First-principles data

GGA-PBEsol run on Ti6GaSb (P-6m2) finished: average DOS within approximately ±0.2 eV of the Fermi level = 1.022 states/eV per atom
GGA-PBEsol run on delta-tungsten mononitride (P-6m2), -1.6% equibiaxial strain in (0001) finished: V/N = 9.9 A^3/atom; vs expt.: unstrained WN (P-6m2): volume 10.23 Å³/atom (diffraction)
SevenNet-l3i5 (machine-learned potential) run on Ag2InGaTe4 (Aem2) finished: enthalpy of formation = -0.27 eV/atom
rev-vdW-DF2 run on SnGeSeTe (Pm), +5.4% [100]/[010] shear strain finished: hole conductivity effective mass (directional harmonic mean) = 0.364 m0, strain energy = 9.273 meV/atom, σ_shear = 1.958 GPa
rev-vdW-DF2 run on CdZnSSe (P-6m2) finished: density = 4.446 g/cm3, ⟨dNN⟩ = 2.453 Å, length of lattice vector a = 4.109 Å, c lattice constant = 14.76 Å, average Cd-site bond length (3 nearest neighbors) = 2.527 Å
GGA-PBEsol run on ordered Mg0.75Zn0.25O (Pmm2), -1.5% equibiaxial strain in (010) finished: V/N = 10.9 A^3/atom
GGA-PBE run on Ru2PtNiAl4 (Pm) finished: d_avg (Al site to first-shell neighbours) = 2.595 Å
r²SCAN run on Na2HgI4 (I-4), -2% equibiaxial strain in (001) finished: hole conductivity effective mass (directional harmonic mean) = 1.014 m0
PET-OMat-S (machine-learned potential) run on zinc-blende indium(III) arsenide finished: empirical Vickers hardness estimate = 3.946 GPa, longitudinal wave velocity of the polycrystalline aggregate = 3.974 km s⁻¹, shear sound speed (polycrystalline) = 2.219 km s⁻¹, Debye temperature derived from elastic moduli = 237.5 K; vs expt.: microindentation hardness 380 kgf/mm², longitudinal speed of sound 4.2 km/s, transverse speed of sound 2.35 km/s, Debye temperature 249 K (sphalerite)
GGA-PBE run on Mn2SbBi (Amm2) finished: V/N = 20.5 A^3/atom
GGA-PBEsol run on Ru5Ir (P-6m2) finished: average DOS within approximately ±0.2 eV of the Fermi level = 0.805 states/eV per atom
rSCAN run on RhCo (R-3m) finished: average DOS within approximately ±0.2 eV of the Fermi level = 1.068 states/eV per atom, average Fermi velocity = 4.096 10⁵ m/s, spin polarisation near the Fermi level = -62.69 %, maximum site-projected spin moment = 2.176 Bohr magnetons
GGA-PBEsol run on La2Ni2GaAs (Imm2) finished: calculated band gap Eg = 0.00 eV
MACE-MPA-0 (machine-learned potential) run on Ta4VC5 (C2/m), under 9 GPa pressure finished: V/N = 10.6 A^3/atom
rigid-ion Morse (force field) run on cubic perovskite BZO, [001] axis strained uniaxially by +2.4% finished: strain energy = 8.281 meV/atom, uniaxial stress (+ tensile, − compressive) = 7.162 GPa
PBE+SOC run on ZrCo6Ge6 (P6/mmm), +0.8% equibiaxial strain in (11-20) finished: average DOS within approximately ±0.4 eV of the Fermi level = 0.701 states/eV per atom
GGA-PBE run on Cd3CoSe2S2 (Amm2), (001)-layered antiferromagnetic order finished: V/N = 25.7 A^3/atom
r²SCAN+rVV10 run on tetragonal YNbO4 (I41/a) finished: calculated band gap Eg = 4.27 eV; vs expt.: YNbO4 (C2/c): optical gap 4.4 eV (at an unstated temperature, from Tauc plots of transmittance, on a single crystal)
GGA-PBEsol run on ZrPI, nanosheet, +3% in-plane biaxial strain (remark: doubtful) finished: ionization potential (IP) = 6.60 eV
GGA-PBEsol run on La2Se2HI (Pmm2), +2% biaxial strain in the (100) plane finished: length of lattice vector a = 3.978 Å, b lattice parameter = 4.179 Å, c lattice constant = 9.848 Å, density = 5.717 g/cm3, ⟨dNN⟩ = 2.692 Å, minimum first-shell distance around La = 2.264 Å
PBE+D3(BJ) run on tungsten disulphide (P6_3/mmc), +2% uniaxial deformation along [11-20], cell otherwise fixed finished: calculated band gap Eg = 0.89 eV; vs expt.: unstrained WS2 (P63/mmc): band gap 1.3 eV (approximate)
PET-MAD-S 1.6+D3(BJ) (machine-learned potential) run on InB7N8 (Cmm2) (remark: without LO-TO splitting) finished: ω_max(Γ) = 1584 1/cm
GGA-PBEsol run on CsTlIBr (P4/mmm) finished: calculated minimum vertical band gap = 2.749 eV
PBE+D3(BJ) run on cadmium(II) selenide (P3_221) finished: enthalpy of formation = -0.49 eV/atom; vs expt.: CdSe (P63mc): formation enthalpy -140 kJ/mol, or -0.75 eV/atom (298 K, thermochemical tables)